Calculated properties

K3ClI2 (space group P-3m1), -2.4% biaxial strain in the (11-20) plane / r2SCAN / strain normal to the (11-20) plane: 2.011 %
As, atomically thin sheet / PBEsol / calculated band gap: 1.46 eV
tantalum platinum sulfide TaPt$_2$S$_6$ (space group C2/m, #12) / r²SCAN+D3(BJ) / mean distance from the S site to its 3 nearest neighbours: 2.422 Å
brookite TiO$_2$, ε_[010] = -1.5%, uniaxial / B3LYP / calculated band gap: 4.12 eV [observed: unstrained TiO2 (brookite, Pbca): band gap 3.2 eV]
barium strontium tin oxide Ba$_2$SrSn$_3$O$_9$ (space group P4/mmm, #123) / PBE / calculated smallest direct gap: 1.671 eV
niobium tantalum carbide NbTaC$_2$ (space group R3m, #160) / PET-OMAD-S (machine-learned potential) / volume: 13.8 Å³ per atom
barium strontium ruthenium oxide BaSrRu$_2$O$_6$ (space group Amm2, #38) / MACE-MPA-0 (machine-learned potential) / volume: 13.2 Å³ per atom
Ga$_5$P$_4$As (space group Cm, #8) / SCAN / hole mass (harmonic mean over directions): 0.203 m_e
cadmium beryllium selenide CdBe$_4$Se$_5$ (space group I-4m2, #119) / r2SCAN (remark: doubtful: it includes the strain energy of another functional's geometry) / formation energy: -0.85 eV per atom
YNi4B (space group P6/mmm), +3% uniaxial strain along [11-20] / PBEsol / density of states within about 0.4 eV of the Fermi level: 0.578 states/eV per atom / energy relative to the unstrained cell: 7.054 meV/atom / uniaxial stress, positive in tension: 6.249 GPa
TlSbO3 (space group R-3) / r2SCAN / density: 6.883 g/cm³ / mean distance to the nearest neighbour: 2.108 Å / lattice constant a: 5.332 Å / mean distance from the Tl site to its 6 nearest neighbours: 3.091 Å [observed: a = 5.315, c = 21.514 Å (powder, X-ray diffraction)]
TaWS$_3$Se (space group P3m1, #156), (0001) in-plane biaxial strain of +2%, no out-of-plane cell relaxation / LDA / density of states within about 0.2 eV of the Fermi level: 0.429 states/eV per atom
Ba2TiNbSe6 (space group P-3m1) / LDA (remark: doubtful: it includes the strain energy of another functional's geometry) / formation energy: -1.55 eV per atom
magnesium cadmium zinc oxide Mg$_2$CdZn$_3$O$_6$ (space group Cm, #8), ε_[001] = -0.75%, uniaxial / PBEsol / energy relative to the unstrained cell: 0.180 meV/atom / uniaxial stress, positive in tension: -0.721 GPa
intermetallic ZrMoPd$_6$ (space group Pmm2, #25), with the lattice vectors of ZrMoNi$_6$ / PBEsol / density of states within about 0.2 eV of the Fermi level: 0.533 states/eV per atom
K2Sn2AsSb (space group P3m1), +2% uniaxial strain along [1-100] / PBE / lattice constant a: 4.391 Å / lattice constant c: 12.97 Å / density: 3.978 g/cm³ / mean distance to the nearest neighbour: 3.063 Å / shortest distance from Sn to its first shell of neighbours: 2.813 Å / longest distance from Sn to its first shell of neighbours: 2.927 Å
Sr2TiMnO6 (space group P4/mmm), +1.6% biaxial strain in the (001) plane / PBEsol (remark: not the ground state) / net magnetic moment: 0.30 μB per atom
hafnium niobium titanium silicide HfNbTi$_2$Si$_4$ (space group Pmmm, #47) / PET-MAD-S 1.6 (machine-learned potential) / formation energy: -0.44 eV per atom
NbWCN (space group Pmma, #51), -1.5% biaxial strain parallel to (001) / r2SCAN / density of states within about 0.2 eV of the Fermi level: 0.195 states/eV per atom / mean in-plane stress, positive in tension: -11.64 GPa
In$_7$P$_5$As$_2$ (space group R3m, #160), +1.5% biaxial strain parallel to (0001) / PBE / strain normal to the (0001) plane: -0.809 %
silver gold manganese fluoride AgAuMn$_2$F$_6$ (space group P-1, #2) / PBE+U / net magnetic moment: 0.00 μB per atom
hafnium molybdenum nitride Hf$_2$Mo$_3$N$_5$ (space group I4/mmm, #139) / PBEsol / formation energy: -0.99 eV per atom
VNbC2 (space group P4/mmm) / r2SCAN / density of states within about 0.2 eV of the Fermi level: 0.509 states/eV per atom / mean Fermi velocity: 5.160 10⁵ m/s
CuCo2InO4 (space group C2/m) / PBE / volume: 11.2 Å³ per atom